Computed values

With PBEsol, we obtain for a neutral Ti vacancy in a sheet of Hf2TiSe6 (36-atom cell) a density of states within about 0.4 eV of the Fermi level of 0.419 states/eV per atom.
When Fe3Ga (Fm-3m) is measured, the ordered moment is 2.18 μB (for Fe, 298 K, site D). Calculations on L12 Fe3Ga with r²SCAN+rVV10 yield a density of states within about 0.4 eV of the Fermi level of 0.437 states/eV per atom, a spin polarisation near the Fermi level of -45.70 % and a largest spin moment on one atom of 2.584 μB.
Calculations on MgNi4As2 (space group P4_2/mnm) with rSCAN yield a density of states within about 0.4 eV of the Fermi level of 0.596 states/eV per atom.
Calculations on As substituting for Al (next to 9 Al and 5 Ru) in Ru2Al3 (space group I4/mmm) (1 in 27) with PBEsol yield a density of states within about 0.4 eV of the Fermi level of 0.318 states/eV per atom.
With PBEsol, we obtain for Al replacing Zn (AlZn) in La3ZnO6 (space group Cmc2_1) (sublattice concentration 1/4) a density of states within about 0.4 eV of the Fermi level of 0.795 states/eV per atom.
Calculations on a neutral Ag-site vacancy (VAg) (9-fold site) in Mg6YAg4 (space group P-6m2) (33-site supercell) with PBEsol yield a density of states within about 0.4 eV of the Fermi level of 0.436 states/eV per atom.
With r²SCAN+D3(BJ)-ATM+SOC, we obtain for a neutral S-on-Se antisite defect (SSe) (site 2 of 9) in Ta4MoSSe9 (space group R3m) (45-site supercell) a density of states within about 0.4 eV of the Fermi level of 0.499 states/eV per atom.
With PBEsol, we obtain for MoSi7C8 (space group I-4m2) a density of states within about 0.4 eV of the Fermi level of 0.269 states/eV per atom, a spin polarisation near the Fermi level of -0.04 % and a largest spin moment on one atom of 0.073 μB.
Calculations on Li replacing Mg (LiMg) (next to 1 Au, 8 Mg and 3 Pt) in Mg7Pt2Au2 (space group Imm2) (7.14% Li doping) with HSE06 yield a density of states within about 0.4 eV of the Fermi level of 0.286 states/eV per atom.
Calculations on W2Mo13 (space group P-1) with r²SCAN+SOC yield a density of states within about 0.4 eV of the Fermi level of 0.564 states/eV per atom.
With HISS, we obtain for the neutral N interstitial (N_i) in Mn10Ge3Si3 (space group P-62m) (32-site supercell) a density of states within about 0.4 eV of the Fermi level of 0.329 states/eV per atom, a spin polarisation near the Fermi level of -30.74 %, a net spin moment of the cell of 65.55 μB and a largest spin moment on one atom of 3.839 μB.
Calculations on a neutral In-site vacancy (VIn) (site 1 of 2) in Ag15In4Sn (space group P4/mmm) (40-site supercell) with r²SCAN+rVV10 yield a density of states within about 0.4 eV of the Fermi level of 0.287 states/eV per atom.
With BEEF-vdW, we obtain for a neutral Ni-on-Zn antisite defect (NiZn) (next to 4 Fe and 8 Zn) in FeNiZn2 (space group P4mm) (32-site supercell) a density of states within about 0.4 eV of the Fermi level of 0.591 states/eV per atom, a spin polarisation near the Fermi level of -25.68 %, a net spin moment of the cell of 21.27 μB and a largest spin moment on one atom of 2.402 μB.
Calculations on SrRh2O6 (space group P-31m) with MS-B86bl yield a density of states within about 0.4 eV of the Fermi level of 0.471 states/eV per atom, a spin polarisation near the Fermi level of -41.37 % and a largest spin moment on one atom of 0.951 μB.
Calculations on SrCa2Pt9 (space group C2/m) with BEEF-vdW yield a density of states within about 0.4 eV of the Fermi level of 0.578 states/eV per atom.
With PBEsol, we obtain for Ag replacing Zn (AgZn) (next to 2 Pd and 10 Zn) in PdZn8 (space group I4/mmm) (sublattice concentration 1/24) a density of states within about 0.4 eV of the Fermi level of 0.243 states/eV per atom.
Calculations on P replacing S (PS) in TiNb3S6 (space group P6_322) (sublattice concentration 1/24) with PBEsol yield a density of states within about 0.4 eV of the Fermi level of 0.331 states/eV per atom, a spin polarisation near the Fermi level of 54.93 %, a net spin moment of the cell of 3.06 μB and a largest spin moment on one atom of 0.717 μB.
Calculations on Sr2Pd6Ge3 (space group P31m) with r2SCAN yield a density of states within about 0.4 eV of the Fermi level of 0.470 states/eV per atom.
With PBEsol, we obtain for Ti6FeCo3Zn2 (space group I4mm) a density of states within about 0.4 eV of the Fermi level of 0.961 states/eV per atom, a spin polarisation near the Fermi level of 8.08 % and a largest spin moment on one atom of 0.757 μB.
Calculations on TaW5Mo6 (space group Immm) with HSE12 yield a density of states within about 0.4 eV of the Fermi level of 0.336 states/eV per atom.
With r²SCAN+SOC, we obtain for Au replacing Ag (AuAg) (next to 8 Ag and 4 Cu) in Ag4Cu (space group I4/mmm) (sublattice concentration 1/20) a density of states within about 0.4 eV of the Fermi level of 0.252 states/eV per atom.
Calculations on Se replacing Te (SeTe) in A15 Nb3Te (25% Se doping) with LDA yield a density of states within about 0.4 eV of the Fermi level of 0.542 states/eV per atom.
With HSE06, we obtain for a neutral Zn-site vacancy (VZn) in Zr2ZnN (space group P6_3/mmc) (32-site supercell) a density of states within about 0.4 eV of the Fermi level of 0.401 states/eV per atom.
Calculations on NbNi2Zn3 (space group P4/mmm) with PBEsol yield a density of states within about 0.4 eV of the Fermi level of 0.546 states/eV per atom.
In experiments on MnCo2Sn (L2_1, Fm-3m), the ordered moment is 3.6 μB (for Mn). Calculations on MnCo2Sn (space group P4/mmm) with WC yield a density of states within about 0.4 eV of the Fermi level of 0.577 states/eV per atom, a spin polarisation near the Fermi level of 28.71 % and a largest spin moment on one atom of 3.118 μB.
Calculations on a neutral Au vacancy in Zr3Pt2AuAl3 (space group P31m) (54-atom cell) with r2SCAN yield a density of states within about 0.4 eV of the Fermi level of 0.526 states/eV per atom.
Calculations on Zn substituting for Mg in MgRh3B (space group C2) (1 in 6) with HSEsol yield a density of states within about 0.4 eV of the Fermi level of 0.491 states/eV per atom.
Calculations on Ti substituting for Nb in TaNbC2 (space group P4/nmm) (1 in 8) with HSE06 yield a density of states within about 0.4 eV of the Fermi level of 0.275 states/eV per atom.
With r²SCAN+SOC, we obtain for Cl replacing Se (ClSe) in PtBi2Se (space group R-3m) (sublattice concentration 1/7) a density of states within about 0.4 eV of the Fermi level of 0.506 states/eV per atom.
With TM, we obtain for Sn3Ge4 (space group C2/m) a density of states within about 0.4 eV of the Fermi level of 0.068 states/eV per atom.
With HSE06, we obtain for Rh replacing Cu (RhCu) in Pt7Cu (space group Fm-3m) (sublattice concentration 1/4) (remark: doubtful) a density of states within about 0.4 eV of the Fermi level of 0.981 states/eV per atom.
In the lab, FeAl (Pm-3m) shows an ordered moment of 0 μB (for Fe). With HSE06, we obtain for B2 FeAl a density of states within about 0.4 eV of the Fermi level of 0.751 states/eV per atom, a spin polarisation near the Fermi level of -83.31 % and a largest spin moment on one atom of 0.984 μB.